DFT results

Experimentally, HgS (F-43m) has a volume of 25.05 Å³/atom (diffraction). rVV10 gives rock-salt HgS an average volume per atom of 22.1 Å^3/atom. DFT-PBEsol gives Ti2AlN [R3m] an E_form of -1.27 eV per atom. DFT-PBEsol predicts that YSH [P63/mmc] has a lowest Γ-point phonon frequency excluding acoustic modes (imaginary reported as negative) of 131.8 cm-1. optPBE-vdW gives Ba3Ti2S6 [I4/mmm] a net magnetic moment μ of 0.07 μ_B/atom. PET-OMAD-S (machine-learned potential) predicts that BaSrCd4N4 [C2/m] has an average volume per atom of 16.9 Å^3/atom. hybrid DFT (HSE06) predicts that YTiInAl [P4mm] (remark: not the ground state) has an E_form of -0.37 eV per atom. DFT (r2SCAN) gives La2RhSe [R-3m] an a of 4.182 Å, a unit-cell edge length c of 22.01 Å, a volumetric mass density of 6.869 g/cm³ and a mean distance to the closest neighbouring atom of 2.981 Å. MS-PBEl predicts that La3CuO6 [P2/m] (remark: doubtful) has a CBM effective mass of 1.89 m₀. DFT (r2SCAN) predicts that Y6Zn4GaSn [C2/m] has a volumetric mass density of 5.831 g/cm³, a mean distance to the closest neighbouring atom of 3.010 Å, an a of 15.29 Å, a unit-cell parameter b of 5.083 Å, a unit-cell edge length c of 8.802 Å and an angle β between the conventional lattice vectors a and c of 125.0 degrees. WC predicts that La3ZnIn2 [P4/mmm] (+2.25% biaxial strain parallel to (001)) has a calculated E_gap of 0.00 eV. PET-OMat-S (machine-learned potential) gives PtPd2 [Cmcm] (-3% strain applied along the [001] axis) (remark: without LO-TO splitting) a top zone-centre optical mode of 209 cm-1. DFT-PBEsol gives VBiTe [Pmn21] (remark: not the ground state) a net magnetic moment μ of 0.66 μ_B/atom. PET-OMat-S (machine-learned potential) gives Zr2Pt2GaAs [I-42d] a bulk elastic modulus of 140 GPa. DFT-PBEsol predicts that K3Sc2AlSb3H3 [R3] has a calculated Eg (direct) of 1.504 eV. DFT (r2SCAN) gives PtPbPO6 [P312] an average volume per atom of 12.4 Å^3/atom. r2SCAN+SOC predicts that ordered Ru3Zn2Si0.5Ge0.5 [C2/m] has a density of electronic states g(E) within roughly 0.4 eV on either side of the Fermi level of 0.937 states/eV per atom and a ΔE_mix vs. Cmmm Ru3Zn2Si and Cmmm Ru3Zn2Ge of 2.504 meV atom⁻¹.